First-principles data

## Fe5B3 (I4/mcm), (211) surface
r2SCAN meta-GGA results
specific surface energy: 2.87 J/m^2

## orthorhombic Ti2GeO5 (Pmmn, #59)
HSE06 hybrid DFT results
ΔEf: -2.50 eV per atom

## trigonal SrCaSi4 (P-3m1, #164)
r2SCAN meta-GGA results
magnetization M: 0.00 Bohr magnetons per atom

## rhombohedral Zr2CN (R-3m, #166)
optB86b-vdW results
atomic volume: 12.5 Å^3/atom

## orthorhombic MgNiP (Pnma, #62), (210) surface, treated as non-magnetic
r2SCAN meta-GGA results
work function Φ: 4.21 eV

## Ba3O2Cl (P-3m1)
linear response in r2SCAN results
λep: 0.49

## orthorhombic Mg3MoN4 (Pmn21, #31)
HSE06 hybrid DFT results
theoretical minimum direct band gap: 4.33 eV
theoretical band gap with SOC: 4.24 eV

## triclinic NdMoO4Br (P-1, #2)
HSE06 hybrid DFT results
atomic volume: 19.2 Å^3/atom

## SmPdGa (Pnma), (210) surface
r2SCAN meta-GGA results
work function Φ: 3.46 eV

## double perovskite Ba2MnMoO6 (Fm-3m, #225), (100) surface
r2SCAN+U results
specific surface energy: 1.09 J/m^2

## tetragonal Li2SrSiS4 (I-42m, #121)
r2SCAN+rVV10 results
magnetization M: 0.00 Bohr magnetons per atom

## orthorhombic Li3Mg2Sn3 (Immm, #71)
r2SCAN+rVV10 results
atomic volume: 21.1 Å^3/atom

## monoclinic Sr2Ni (C2/m, #12)
r2SCAN+rVV10 results
ratio of the two largest principal plasma energies (smaller/larger): 0.83
fraction of incident solar radiation absorbed by a flat surface: 44 %
light transmittance τv of a layer of thickness 10 nm under daylight illumination: 45 %
−ε′/ε″ (633 nm): 0.36
633 nm reflectivity: 49 %
polarization-dependent reflectance difference (633 nm): 7 points

## orthorhombic YMoC2 (Pnma, #62)
r2SCAN meta-GGA results
ΔEf: -0.36 eV per atom

## monoclinic Na2MgSi3O8 (P21, #4)
G0W0@r2SCAN results
theoretical lowest direct energy gap at the G0W0 level including spin–orbit interaction: 8.14 eV
theoretical ΔEg (direct minus fundamental, SOC-corrected G0W0): 0.02 eV

## sylvanite AgAuTe4, (010) surface
r2SCAN+rVV10 results
specific surface energy: 0.36 J/m^2

## hexagonal Sn6SiO8 (P63mc, #186), (10-10) surface
r2SCAN meta-GGA results
specific surface energy: 0.24 J/m^2

## monoclinic Nd3NiTe (P21/m, #11)
r2SCAN, from the optical spectrum results
plasma frequency ωp of the free electrons: 2.05 eV

## orthorhombic Ba2La2O5 (Pnma, #62)
HSE06 hybrid DFT results
atomic volume: 20.7 Å^3/atom

## monoclinic aluminum niobate, start: r²SCAN
GW (G0W0@r2SCAN) results
theoretical energy band gap: 5.93 eV

## cubic Mg3CdSe4 (P-43m, #215)
perturbation theory (r2SCAN) results
optical dielectric constant (AMSET input): 4.7

## tetragonal MnGaAl2 (P42/mnm, #136)
r2SCAN meta-GGA results
magnetization M: 0.00 Bohr magnetons per atom

## orthorhombic CuFeIrS4 (Imma, #74)
r2SCAN meta-GGA results
site magnetic moment (max.): 1.98 μ_B
magnetization: 0.00 T
modulus of the electron spin polarization P(EF): 0.00 %
ferromagnetic stabilization energy relative to the lowest competing magnetic order: -5 meV per magnetic atom

## YNi3 (R-3m)
r2SCAN meta-GGA results
site magnetic moment (max.): 0.38 μ_B
magnetization: 0.14 T
modulus of the electron spin polarization P(EF): 36 %
ferromagnetic stabilization energy relative to the lowest competing magnetic order: 4 meV per magnetic atom
experiment: ordered moment = 0.065 μB (for Ni, neutron diffraction), saturation moment per atom = 0.03 μB (magnetic measurement)

## rhombohedral Zn2TeS (R3m, #160)
perturbation theory (r2SCAN) results
optical dielectric constant (AMSET input): 6.8

## orthorhombic ThMnAl (Imma, #74)
r2SCAN, for the best-conducting or the mean polarisation results
lowest plasmon energy (best-conducting or mean polarization): 14.34 eV

## WNi8 (I4/mmm)
r2SCAN+rVV10, from the Fermi surface results
direction-averaged plasma frequency: 4.02 eV

## C15 LaMg2, (110) surface
r2SCAN meta-GGA results
specific surface energy: 0.94 J/m^2

## Tm2Te4O11 (C2/c), gap: own, wavelength: 589, thickness: 500
r2SCAN with independent particles and r2SCANh's gap results
difference in optical absorption threshold between polarizations: 0.04 eV
abs. coeff. (589 nm): 0.00 per μm
theoretical maximum solar cell efficiency for a film 500 nm thick: 0.0 %
ε∞ (IPA): 4.36
Abbe number Vd: 27.1

## orthorhombic BaMg2F6 (Pnma, #62)
r2SCAN meta-GGA results
magnetization M: 0.00 Bohr magnetons per atom

## BaZnB2O5 (C2)
r2SCAN meta-GGA results
maximum directional lattice thermal conductivity at 300 K from the Boltzmann transport equation with r2SCAN: 4.44 W m⁻¹ K⁻¹

## cubic Y2MgSe4 (Fd-3m, #227)
Boltzmann equation in r2SCAN results
coherence fraction κC/(κP + κC) at 300 K from r2SCAN BTE calculations: 3.17 %
anisotropy factor κ_lat(max)/κ_lat(min) at T = 300 K from the BTE with the r2SCAN meta-GGA: 1.00
lowest directional κL at 300 K (r2SCAN, phonon BTE): 5.96 W m⁻¹ K⁻¹
mean phonon Γ/ω at 300 K (r2SCAN BTE): 1.05 %
average lattice thermal conductivity at 300 K from the Boltzmann transport equation with r2SCAN: 5.96 W m⁻¹ K⁻¹